DFT results

Formula	Symmetry	System	Theory	Remark	Result	measured
CdSeO4·H2O	P2_1/c	-	an optimally tuned hybrid (PBE-based)	-	optimally tuned short-range exact-exchange fraction 29.8 %; spread of the WF selected for tuning 0.86 Å²	-
CrVCl6	R-3	-	GGA-PBE	-	maximum local moment m_max 2.77 Bohr magnetons; saturation magnetic polarisation Js 0.34 T; energy gain of the FM state over the most stable alternative spin configuration 18 meV per magnetic atom	-
ordered PdSe1.5S0.5	P2_1	-	optB88-vdW	-	formation energy -0.27 eV atom⁻¹	-
Cr2GaC	P6_3/mmc	-	r²SCAN	-	mean atomic volume 11.9 Å^3/atom	-
GaTaO4	I4_1md	-	r2SCANh	-	formation energy -2.67 eV atom⁻¹	-
KCo2O4	P2_1/m	double counting: following, kelvin: 600	PBEsol+DMFT at 600 K	-	smaller of the magnetic-ion shares of the valence and conduction band edge states in DMFT, taken as 0 when no gap exists or a wide band sets it 63 %	-
Li9Si2B2	P-3m1	-	GGA-PBE	-	ρ 1.34 g/cm3; energy above the convex hull of competing phases 82 meV per atom; E_coh per atom 2.92 eV atom⁻¹; DOS(EF) 0.14 per eV per atom	-
Y2MgSe4	Fd-3m	-	r2SCAN+rVV10	the crystal is unstable	reaction energy for release of solid selenium 2.19 eV per Se atom	-
PbB2O3F2	P31m	-	GGA-PBE	-	net magnetic moment μ 0.00 Bohr magnetons per atom	-
Co2P	P4/nmm	-	r2SCAN+rVV10	-	formation energy -0.37 eV atom⁻¹	Co2P (Pnma): formation enthalpy = -196 kJ/mol, or -0.677 eV/atom (298 K)
KMg2Zn2As3	R-3m	-	HSE	-	calculated direct gap Eg^dir 1.48 eV	-
Ta3MoB2	Amm2	-	r²SCAN	-	formation energy -0.65 eV atom⁻¹	-
Bi2CuO2I3	C222_1	-	HSE	-	calculated electronic band gap 0.29 eV	-
NbOF3	C2	-	r2SCAN+rVV10	-	chain binding energy 189 meV/Å; E_bind of chains excluding the dispersion term E_disp 69 meV/Å	-
PtPb2	I4/mmm	-	GGA-PBE	-	formation energy -0.10 eV atom⁻¹	-
SrGeO3	P212121	-	GGA-PBE	-	mean atomic volume 15.6 Å^3/atom	SrGeO3 (C2/c): volume = 15.91 Å³/atom (293 K, diffraction)
FeNiPt2	P4/mmm	-	PBE with spin-orbit coupling in second variation	-	MAE per unit volume K (PBE) 2.76 MJ/m³; PBE magnetic anisotropy energy (MAE) per magnetic atom 0.467 meV; GGA-PBE orbital moment μL of the atom with the largest local moment 0.071 Bohr magnetons	-
chalcopyrite ZnSiP2	-	-	r²SCAN	-	mean atomic volume 18.9 Å^3/atom	-
ThGeSi	Cmcm	-	GGA-PBE	-	formation energy -0.59 eV atom⁻¹	-
P4S5	P1	-	r2SCAN+D4	-	ρ 1.97 g/cm3; energy above the convex hull of competing phases 32 meV per atom	P4S5 (P21): density = 2.15 g/cm³
CaMnPb	P-62m	-	r²SCAN	-	maximum local moment m_max 4.38 Bohr magnetons; saturation magnetic polarisation Js 0.00 T; unsigned degree of spin polarisation at EF 0.0 %; energy gain of the FM state over the most stable alternative spin configuration -95 meV per magnetic atom	-
Mn3Fe4Co	P4/nmm	-	r²SCAN	-	ρ 7.39 g/cm3; E_coh per atom 4.18 eV atom⁻¹; DOS(EF) 0.54 per eV per atom	-
B3O4F	Cmc21	no spin	r2SCAN+rVV10	-	calculated direct gap Eg^dir 7.64 eV	-
NaMg2GaS4	I-4	-	HSE	-	calculated electronic band gap 3.73 eV	-